{"compound": "triclinic Lu2Zr3O9", "space_group": "No. 1", "method": "r2SCAN", "remark": "without LO-TO splitting", "highest-frequency Γ mode without LO–TO splitting [cm⁻¹]": 802}
{"compound": "Lu2SnI2", "space_group": "P-3m1", "method": "optB86b-vdW", "average volume per atom [A^3/atom]": 33}
{"compound": "rhombohedral Ba3Si2O4Te3", "space_group": "No. 160", "method": "r2SCAN with independent particles and G0W0's gap, where absorption reaches 1 per μm", "remark": "0.71 eV above the gap", "absorption onset (α = 1 μm⁻¹) [eV]": 4.38}
{"compound": "orthorhombic KLiPdAs2", "space_group": "No. 63", "method": "r2SCAN+rVV10", "average volume per atom [A^3/atom]": 22}
{"compound": "monoclinic Tl4MoO5", "space_group": "No. 5", "method": "r2SCAN", "ΔH_f [eV atom⁻¹]": -1.3}
{"compound": "Na3Sc(BO3)2", "space_group": "P21/c", "method": "r2SCAN, of the electrons alone, at long wavelengths", "real part of the refractive index": 1.696, "optical anisotropy Δn": 0.102}
{"compound": "cubic Ba2CaSeO6", "space_group": "No. 225", "method": "r2SCAN with independent particles and G0W0's gap, at 285 nm", "birefringence at 285 nm (if below the direct band gap)": 0.000, "n at 285 nm (for ħω < direct E_g)": 2.00}
{"compound": "orthorhombic Cs2ZnCl4", "space_group": "No. 62", "method": "HSE06", "calculated E_gap [eV]": 6.2}
{"compound": "BaMg3Al2", "space_group": "P6/mmm", "method": "PBEsol", "net spin moment [Bohr magnetons per atom]": 0.0}
{"compound": "tetragonal InBi", "space_group": "No. 129", "system": "compare: structure", "method": "PBE", "V_atom (PBE) [A^3/atom]": 31.28, "GGA-PBE formation energy E_form [eV atom⁻¹]": -0.004, "lab value": "volume = 29.88 Å³/atom (diffraction)"}
{"compound": "hexagonal CaCuSb", "space_group": "No. 194", "method": "r2SCAN", "calculated density [g/cm^3]": 5.34, "decomposition energy (negative if stable) [meV per atom]": -59, "atomization energy per atom [eV atom⁻¹]": 3.63}
{"compound": "tetragonal Pb4ZrTi3O12", "space_group": "No. 107", "system": "temperature: 300, bands: hse06, carriers: holes, doping: 19", "method": "AMSET (r2SCAN's bands fitted to HSE06's, with spin-orbit coupling)", "S (AMSET, p = 10¹⁹ cm⁻³, T = 300 K) [μV/K]": 238, "AMSET power factor S²σ at optimal hole doping at 300 K [μW/(cm K²)]": 11.6, "figure of merit zT at 300 K and optimal hole doping, using an assumed value of κ_l": 0.26}
{"compound": "trigonal Li6BaZn2", "space_group": "No. 164", "method": "r2SCAN", "largest atomic magnetic moment [μ_B]": 0.10, "magnitude of the spin polarisation of the Fermi-level density of states [%]": 1, "E(lowest non-FM order) − E(FM) [meV per magnetic atom]": 36}
{"compound": "rhombohedral La2ZnSnO6", "space_group": "No. 148", "method": "r2SCAN", "net spin moment [Bohr magnetons per atom]": 0.0}
{"compound": "monoclinic Rb3Lu2(AsO4)3", "space_group": "No. 15", "method": "r2SCAN", "ion-clamped dielectric constant": 2.85, "frequency of the lowest-lying optic mode at the zone centre [cm⁻¹]": 36, "wavenumber of the highest vibrational mode at the Brillouin zone center with TO–LO splitting [cm⁻¹]": 932}
{"compound": "cubic Ba2TiSnO6", "space_group": "No. 225", "method": "HSE06", "calculated E_g (direct) [eV]": 4.54}